orthorhombic HfZrO4 (hafnium zirconate) (Cmmm) | DFT-r2SCAN | mean atomic volume 12.7 Å^3/atom
tetragonal Na5NiO2S (P4/mmm) | DFT-r2SCAN | ρ_calc 2.39 g/cc | formation energy ΔEcp relative to the most competing phases 19 meV atom⁻¹ | cohesive energy of the solid 3.32 eV atom⁻¹
EuPdSn2 (Cmcm) | DFT-r2SCAN | total magnetic moment per atom 1.75 μB per atom
rhombohedral CdCrF6 (R-3) | r²SCAN+U | calculated energy band gap 1.08 eV
cubic Rb2NaTlF6 (Fm-3m) | r²SCAN+rVV10 | total magnetic moment per atom 0.00 μB per atom
tetragonal Ti2ReB2 (P4/mbm) | DFT-r2SCAN | mean atomic volume 11.1 Å^3/atom; vs measured: volume = 11.09 Å³/atom (diffraction)
cubic HgCd(CN)4 (P-43m) | DFT-r2SCAN | total magnetic moment per atom 0.00 μB per atom
RbRhO2 (P63/mmc) | DFT-PBE | total magnetic moment per atom 0.00 μB per atom
tetragonal TlCuF3 (I4/mcm) | DFT-r2SCAN | mean atomic volume 14.4 Å^3/atom
tetragonal LuCoZnGa4 (P4/mmm) | DFT-r2SCAN | ΔHf -0.41 eV atom⁻¹
tetragonal SrMnBiF (P4/nmm) | DFT-r2SCAN | maximum on-site magnetic moment 4.22 μ_B | net magnetization 0.00 T | energy change from FM to the most stable non-FM ordering -309 meV per magnetic atom
orthorhombic MnUO4 (manganese monouranate) (Imma) | r²SCAN+U+rVV10 | ρ_calc 7.73 g/cc | formation energy ΔEcp relative to the most competing phases -32 meV atom⁻¹; vs measured: density = 7.57 g/cm³ (X-ray density)
monoclinic K2PdO3 (C2/m), no spin | DFT-PBE | calculated minimum direct energy gap 0.62 eV
tetragonal Cs2BaAsI (P4/nmm) | DFT-PBE | calculated minimum direct energy gap 0.81 eV
Li5Ca2Pu3N7 (R3m) | DFT-r2SCAN | ρ_calc 7.38 g/cc | formation energy ΔEcp relative to the most competing phases 11 meV atom⁻¹ | cohesive energy of the solid 4.35 eV atom⁻¹
orthorhombic B2O3 (diboron trioxide) (Fdd2) | DFT-HSE06 | calculated minimum direct energy gap 7.92 eV | ρ_calc 1.77 g/cc; vs measured: B2O3 (amorphous): density = 1.8 g/cm³
antifluorite rubidium(I) oxide | r²SCAN+rVV10 | ΔHf -1.12 eV atom⁻¹; vs measured: formation enthalpy = -337 kJ/mol, or -1.16 eV/atom (cubic, 298 K)
tetragonal Ba2Ag2FeO2Se2 (I4/mmm) | DFT-PBEsol | mean atomic volume 19.4 Å^3/atom
tetragonal EuIr4Si3 (P4/mmm) | DFT-PBE | total magnetic moment per atom 0.00 μB per atom
rhombohedral Ba2NF (R-3m) | DFT-HSE06 | calculated energy band gap 1.95 eV
rhombohedral CuAlF6 (R32) | DFT-PBE | mean atomic volume 11.0 Å^3/atom
orthorhombic Mg2Rh3Bi (Immm) | DFT-r2SCAN | ρ_calc 9.80 g/cc | cohesive energy of the solid 4.09 eV atom⁻¹ | density of states at the Fermi energy 0.41 per eV per atom
KCuMnS2 (Cccm) | DFT-PBE | ρ_calc 3.62 g/cc | formation energy ΔEcp relative to the most competing phases -4 meV atom⁻¹ | cohesive energy of the solid 3.66 eV atom⁻¹
orthorhombic Na2SiO3 (disodium metasilicate) (Cmc2_1) | DFT-HSE06 | total magnetic moment per atom 0.00 μB per atom
monoclinic Nb2MoB8 (C2/m) | DFT-PBE | elastic shear modulus 228 GPa | E 531 GPa
orthorhombic CuCr2S4 (copper thiochromite) (Cmmm) | DFT-PBE | total magnetic moment per atom 0.00 μB per atom; vs measured: CuCr2S4 (spinel, Fd-3m): saturation moment per atom = 0.71 μB
monoclinic Sr(OH)2·2H2O (C2) | r²SCAN+rVV10 | mean atomic volume 9.0 Å^3/atom
orthorhombic RbFeSBr2 (Cmcm) | r²SCAN+rVV10 | ρ_calc 3.66 g/cc | formation energy ΔEcp relative to the most competing phases 44 meV atom⁻¹ | cohesive energy of the solid 3.51 eV atom⁻¹
orthorhombic CaLu2O4 (Cmcm) | DFT-HSE06 | total magnetic moment per atom 0.00 μB per atom
LiCoPtAl4 (P4/mmm) | DFT-PBE | total magnetic moment per atom 0.00 μB per atom
trigonal Re5Os3Pd4 (0001) (P3m1) | DFT-r2SCAN | specific surface energy 1.41 J m-2
cubic perovskite RbMgF3 (Pm-3m) | DFT-HSE06 | calculated minimum direct energy gap 9.60 eV | ρ_calc 4.07 g/cc